BaCu2SiSe4 (P3221): theory against experiment

Band gap
- calculated, r2SCAN meta-GGA: 1.56 eV
- measured: 2.62 eV (powder)